| Compound | Space group | System | Method | Remark | Result | observed |
|---|---|---|---|---|---|---|
| rutile TiO2 | P42/mnm | - | HSE06 | - | mean atomic volume 10.3 A^3/atom | volume = 10.41 Å³/atom (diffraction) |
| Ba1 Er2 O5 Zn1 | Pnma | - | BLYP | - | static dielectric constant 24.5 | static permittivity = 16.3 (ceramic, at 9.9 GHz) |
| zircon-type ZrSiO$_{4}$ | - | - | MS2 | - | bulk modulus 223 GPa | bulk modulus = 223.9 GPa (zircon, 298 K, adiabatic) |
| chalcopyrite MgSiP$_{2}$ | - | - | HSE06 | - | a-axis length 5.718 Å; lattice constant c 10.185 Å | a = 5.72, c = 10.12 Å (chalcopyrite, 298 K) |
| Ca1 O6 V2 | C2/m | geometry optimized at the r²SCAN-D4 level | r2SCAN | of the electrons alone, at long wavelengths | refractive index 1.93; double refraction 0.248 | - |
| Cl1 O3 Rb1 | R3m | - | LAK | - | calculated minimum direct band gap 5.76 eV | - |
| ErFeO$_{3}$ orthoferrite | - | - | LDA | - | enthalpy of formation -2.79 eV per atom | formation enthalpy = -1397 kJ/mol (compiled experimental thermochemistry) |
| chalcopyrite AgAlS2 | I-42d | - | HSE06 | - | calculated minimum direct band gap 3.15 eV | band gap = 3.13 eV (chalcopyrite) |
| YAG (Y$_{3}$Al$_{5}$O$_{12}$) | - | - | r2SCAN | - | bulk modulus 187 GPa | bulk modulus = 180 GPa |
| rock-salt SrS | Fm-3m | - | SCAN | - | a-axis length 6.008 Å | a = 6.023 Å (rock-salt) |
| Na1 O3 Os1 | Pnma | - | r2SCAN+rVV10 | - | C$_{33}$ 270 GPa; C$_{44}$ 72.6 GPa; C$_{66}$ 80.1 GPa | - |
| chiolite (Na$_{5}$Al$_{3}$F$_{14}$) | - | - | PBEsol | - | enthalpy of formation -3.25 eV per atom | formation enthalpy = -7580 kJ/mol (298 K, thermochemical tables) |
| Cu1 Ge1 La3 Se7 | P6$_{3}$ | - | MS2 | - | a-axis length 10.724 Å; lattice constant c 6.150 Å | a = 10.62 Å (hexagonal) |
| 1T-VCl$_{2}$ | - | - | optB88-vdW | - | enthalpy of formation -1.45 eV per atom | formation enthalpy = -110 kcal/mol (CdI2 type, 298 K) |
| O1 S6 Sn2 Sr2 Zn1 | P-42$_{1}$m | - | PBE | - | calculated band gap E$_{g}$ 1.88 eV | band gap = 3.52 eV (tetragonal) |
| orthorhombic CrAs | - | - | r2SCANh | - | spin moment of chromium 3.02 Bohr magnetons; spin moment of arsenic 0.00 Bohr magnetons | ordered moment = 1.7 μB (MnP type, for Cr) |
| CsCuS6 | P-1 | - | revPBE+D3 | - | a-axis length 7.030 Å; lattice constant b 10.567 Å; lattice constant c 11.115 Å; unit cell angle ∠(b, c) 74.47 deg; β angle 86.44 deg; unit cell angle ∠(a, b) 78.50 deg | - |
| Ba1 Ga4 Se7 | Pc | after r2SCAN+rVV10 structural relaxation | DD-RSH-CAM with spin-orbit coupling | - | calculated minimum direct band gap 3.00 eV | band gap = 2.73 eV |
| Cs1 Gd1 Hg1 Se3 | Cmcm | - | PBE0 | - | spin moment of gadolinium 7.01 Bohr magnetons | - |
| Cr2 Hg1 S4 | Fd-3m | - | vdW-DF2 | - | a-axis length 10.621 Å | a = 10.237 Å (spinel) |
| argyrodite-type Ag$_{7}$AsS$_{6}$ | - | - | HSEsol | - | mean atomic volume 20.1 A^3/atom | volume = 20.52 Å³/atom (diffraction) |
| monoclinic Cu$_{2}$GeS$_{3}$ | Cc | - | BEEF-vdW | - | a-axis length 6.543 Å; lattice constant b 11.423 Å; lattice constant c 6.580 Å; β angle 108.98 deg | a = 6.439, b = 11.307, c = 6.42 Å (polycrystal, powder XRD, on the paper's own axes) |
| Ba2 Cu3 O7 Y1 | Pmmm | - | revPBE | - | net spin moment 0.00 μB/atom | - |
| KYbSiS4 | P21 | - | HSE06, corrected for spin-orbit coupling | - | calculated band gap E$_{g}$ 2.12 eV | KYbSiS4 (monoclinic): band gap = 2.34 eV (single crystal) |
| skutterudite CoAs$_{3}$ | - | - | vdW-DF2 | - | mean atomic volume 19.8 A^3/atom | volume = 17.20 Å³/atom (diffraction) |
| graphite (C) | P63/mmc | - | HSEsol | - | a-axis length 2.444 Å; lattice constant c 7.257 Å | a = 2.47, c = 6.724 Å (2H graphite, X-ray powder diffraction) |
| chalcopyrite ZnSnP$_{2}$ | - | - | vdW-DF-cx | - | mean atomic volume 22.5 A^3/atom | - |
| CeB4 | P4/mbm | - | PBE+D3 | - | mean atomic volume 10.2 A^3/atom | volume = 10.62 Å³/atom (diffraction) |
| perovskite KMgF3 | Pm-3m | - | HSE06+D3 | - | high-frequency dielectric constant 2.00 | electronic permittivity = 2.04 (cubic perovskite) |
| Os2Si3 | Pbcn | - | revPBE | - | enthalpy of formation -0.42 eV per atom | formation enthalpy = -49.5 kcal/mol, or -0.429 eV/atom (298 K) |
| α-GeSe | - | after r2SCAN+rVV10 structural relaxation | QSGW | - | calculated band gap E$_{g}$ 1.73 eV | band gap = 1.2 eV (optical) |
| marcasite CrSb$_{2}$ | - | - | optB88-vdW | in its own antiferromagnetic order | net spin moment 0.00 μB/atom | CrSb2 (I4/mcm): saturation moment per atom = 0.4 μB (saturation moment) |